Calculated properties

CaAsH (R3m) by MACE-MPA-0 (machine-learned potential) => isotropic shear modulus μ (Hill approximation) 15.41 GPa, Young's modulus (Voigt–Reuss–Hill average) 40.89 GPa, elastic constant C<sub>11</sub> 57.07 GPa, elastic constant C<sub>12</sub> 40.09 GPa, elastic constant C<sub>13</sub> 25.18 GPa, elastic constant C<sub>33</sub> 60.13 GPa
intermetallic Hf<sub>2</sub>CoPd (Amm2) by PET-OMat-S (machine-learned potential) => isotropic shear modulus μ (Hill approximation) 37.38 GPa, Young's modulus (Voigt–Reuss–Hill average) 103.6 GPa, highest phonon frequency at q = 0 for the cell used in the calculation 187.4 1/cm, Poisson's ratio from the Hill-averaged bulk and shear moduli 0.386, longitudinal acoustic velocity (polycrystalline average) 4.010 km s⁻¹, isotropic aggregate V<sub>S</sub> 1.727 km s⁻¹
AlSiSb (P3m1) by PET-MAD-S 1.6 (machine-learned potential) => isotropic shear modulus μ (Hill approximation) 34.15 GPa, Young's modulus (Voigt–Reuss–Hill average) 86.31 GPa, elastic constant C<sub>11</sub> 107.7 GPa, elastic constant C<sub>12</sub> 37.10 GPa, elastic constant C<sub>13</sub> 32.67 GPa, elastic constant C<sub>33</sub> 128.5 GPa
HgGeSb<sub>2</sub> (I-42d) by SevenNet-l3i5 (machine-learned potential) => isotropic shear modulus μ (Hill approximation) 10.84 GPa, Young's modulus (Voigt–Reuss–Hill average) 29.45 GPa, elastic constant C<sub>11</sub> 46.25 GPa, elastic constant C<sub>12</sub> 29.58 GPa, elastic constant C<sub>13</sub> 29.10 GPa, elastic constant C<sub>33</sub> 43.25 GPa
tetragonal germanium(IV) oxide by DFT-HSE06 => isotropic shear modulus μ (Hill approximation) 151.5 GPa, Young's modulus (Voigt–Reuss–Hill average) 379.1 GPa, elastic constant C<sub>11</sub> 334.5 GPa, elastic constant C<sub>13</sub> 182.2 GPa, elastic constant C<sub>33</sub> 599.6 GPa, elastic constant C<sub>44</sub> 158.2 GPa; vs expt.: shear modulus 150 GPa (tetragonal, isotropic average), Young's modulus 378 GPa (tetragonal, isotropic average), C11 337.2 GPa (single crystal, ultrasonics), C13 187.4 GPa (rutile structure, 298 K), C33 599.4 GPa (rutile structure, 298 K), C44 161.5 GPa (single crystal, ultrasonics)
ordered Mo<sub>1.5</sub>W<sub>1.5</sub>Ge (R32), 1:1 superlattice by PET-MAD-S 1.6 (machine-learned potential) => isotropic shear modulus μ (Hill approximation) 122.6 GPa, Young's modulus (Voigt–Reuss–Hill average) 310.2 GPa, highest phonon frequency at q = 0 for the cell used in the calculation 251.5 1/cm, Poisson's ratio from the Hill-averaged bulk and shear moduli 0.266, longitudinal acoustic velocity (polycrystalline average) 5.334 km s⁻¹, isotropic aggregate V<sub>S</sub> 3.014 km s⁻¹
Mg<sub>2</sub>ZnCdSSe<sub>3</sub> (Cm), 1:1 superlattice by PET-OMAD-S (machine-learned potential) => isotropic shear modulus μ (Hill approximation) 16.34 GPa, Young's modulus (Voigt–Reuss–Hill average) 44.38 GPa, highest phonon frequency at q = 0 for the cell used in the calculation 316.9 1/cm, Poisson's ratio from the Hill-averaged bulk and shear moduli 0.358, longitudinal acoustic velocity (polycrystalline average) 4.214 km s⁻¹, isotropic aggregate V<sub>S</sub> 1.982 km s⁻¹
EuLiTeH (P4/nmm) by DFT-PBEsol => isotropic shear modulus μ (Hill approximation) 27.62 GPa, Young's modulus (Voigt–Reuss–Hill average) 67.08 GPa, elastic constant C<sub>11</sub> 87.26 GPa, elastic constant C<sub>12</sub> 17.95 GPa, elastic constant C<sub>13</sub> 27.41 GPa, elastic constant C<sub>33</sub> 44.79 GPa